Formula, Symmetry, System, measured, Method, Remark, Result
In4Te3, R-3m, "neutral Te vacancy (site 2 of 2), 28-atom cell, Te-rich", -, DFT-PBEsol, doubtful, defect formation energy 1.56 eV
L10 PdPt, -, "neutral Pd vacancy defect (Vac_Pd), 32-atom cell, Pt-rich", -, DFT-PBE, doubtful: it includes the strain energy of another functional's geometry, defect formation energy 0.93 eV
strontium hydride bromide, P4/nmm, "neutral H vacancy defect (Vac_H), 24-atom cell", -, DFT-PBEsol, -, net spin moment of the cell 0.999 μB; largest spin moment on one atom 0.050 μB
(11-20)-oriented PbCdSTe surface, R3m, 6.4 Å film, -, DFT-PBE, -, calculated smallest direct gap 2.008 eV
(100)-oriented ZrBrCl surface, P4/nmm, 11.6 Å film, -, DFT-PBE, -, surface energy -0.29 J/m2
SnSi9, Cm, -, -, DFT-PBEsol, -, calculated widest gap near the Fermi level 0.347 eV; calculated gap between filled and empty levels 0.347 eV
Be2IBr3, Cm, -, -, r2SCAN+D3(BJ), -, highest zone-centre vibration of the computed cell 576.0 cm⁻¹; energy of mixing from BeBr2 and BeI2 in the Ibam structure 5.903 meV/atom
Pb4S3Se, P4/mmm, -, -, DFT-PBEsol, -, calculated gap between filled and empty levels 0.096 eV; calculated widest gap near the Fermi level 0.255 eV
ScNbRu2Si2, Pmn21, -, -, r2SCAN+rVV10, doubtful: it includes the strain energy of another functional's geometry, energy of formation -0.83 eV/atom
ThCu2Si2, P4/nmm, -, -, DFT-PBEsol, -, density of states within about 0.2 eV of the Fermi level 0.286 states/eV per atom
copper germanium selenide, Cc, -, -, r2SCAN+D3(BJ), -, calculated gap between filled and empty levels 0.074 eV
(11-20)-oriented GaInSb2 surface, P3m1, 8.8 Å film, -, DFT (LDA), -, electron affinity 4.07 eV
TiMoN2, P-6, -, -, DFT-PBEsol, -, density of states within about 0.4 eV of the Fermi level 0.183 states/eV per atom
(110)-oriented indium phosphide surface, -, 4.2 Å film, "ionisation energy = 5.85 eV ((110) face, photoemission)", PBEsol+D3(BJ), -, ionization energy 5.43 eV
CaPd2Ge2, I4/mmm, "Hf at the Ca position (Hf_Ca), 1 in 5", -, DFT-r2SCAN, -, substitution energy 1.59 eV
Ga2AlSbAs2, P3m1, -, -, DFT-HSE06, -, calculated smallest direct gap 0.648 eV
Li2Ag5, C2/m, "(100) surface, 4.9 Å film", -, DFT-PBE, -, mean distance to the nearest neighbour 2.821 Å; distance between the film's outermost nuclei 4.064 Å; shortest distance between two atoms 2.807 Å
(100)-oriented rutile vanadium dioxide surface, P42/mnm, 9.2 Å film, "bulk VO2 (phase not stated): optical gap = 0.6 eV (semiconducting low-temperature phase, approximate, gradual absorption edge, optical absorption)", DFT (LDA), -, calculated band gap 0.00 eV
SnSi3C4, P3m1, "Ga substituting for Sn, under +1.5% of biaxial strain in the (0001) plane (on the ordered crystal's own axes), 1 in 4", -, PET-OMat-S+D3(BJ) (machine-learned potential), -, substitution energy -0.55 eV
Co2Ni2Cu, Immm, -, -, DFT-PBEsol, -, lattice constant a 2.456 Å; lattice constant b 3.470 Å; lattice constant c 12.38 Å; density 9.402 g/cm³; mean distance to the nearest neighbour 2.425 Å; shortest distance between two atoms 2.417 Å
(110)-oriented chalcopyrite magnesium silicon nitride surface, -, 11.4 Å film, -, HSE06@PBE, -, ionization energy 6.24 eV
(110)-oriented zinc-blende boron phosphide surface, F-43m, 9.5 Å film, -, DFT-HSE06, -, ionization energy 6.09 eV
SnSi2CGe2, P3m1, "Bi at the Sn position (Bi_Sn), 1 in 4", -, DFT (LDA), doubtful, substitution energy 1.40 eV
(100)-oriented CdMnTe2 surface, Pmn21, 9.2 Å film, -, PET-OMat-S (machine-learned potential), not the ground state, surface energy 0.21 J/m2
(001)-oriented titanium nitride surface, -, 10.5 Å film, -, DFT-PBE, doubtful: it includes the strain energy of another functional's geometry, surface energy 1.29 J/m2
(100)-oriented FeB-type titanium monosilicide surface, Pnma, 13.1 Å film, -, DFT-PBE, -, work function 2.95 eV
(11-20)-oriented HfMoN2 surface, P-6m2, 4.5 Å film, -, DFT-r2SCAN, -, calculated band gap 0.00 eV
AuNiO2, P-4m2, "Cl at the O position (Cl_O) (next to 4 Ni), 25% Cl", -, DFT-r2SCAN, -, density of states within about 0.4 eV of the Fermi level 0.434 states/eV per atom; spin polarisation near the Fermi level -18.86 %; net spin moment of the cell 2.639 μB; largest spin moment on one atom 1.140 μB
CuSe2, Pnnm, "(010) surface, 15.6 Å film", -, r2SCAN+rVV10, doubtful: it includes the strain energy of another functional's geometry, surface energy 0.45 J/m2
A15 triniobium aluminide, Pm-3n, -, "formation enthalpy = -77 kJ/mol (powder, 298 K, Knudsen effusion vapour pressure)", DFT (LDA), -, energy of formation -0.18 eV/atom
(110)-oriented SnSeS surface, Imma, 10.6 Å film, -, DFT-PBEsol, -, electron affinity 5.31 eV
NaAu2, Fd-3m, "Cd substituting for Na, 1 in 8", -, DFT-r2SCAN, -, substitution energy 0.68 eV